With r²SCAN, we obtain for ZrPbO4 [No. 13] an energy of formation of -2.32 eV per atom. With r2SCAN+U, we obtain for orthorhombic CrNdO3 (remark: 4f levels left out) a calculated least direct gap of 3.00 eV and a calculated band gap with spin-orbit coupling of 2.92 eV. In the lab, it shows an optical gap of 3.1 eV (at room temperature, from a Tauc plot of absorption, on a polycrystal). Calculations on an YS2(201) slab [No. 14] with r²SCAN yield a surface energy of 0.71 J/m². Calculations on RuMgO4 [No. 13] with r²SCAN yield a calculated band gap of 0.21 eV.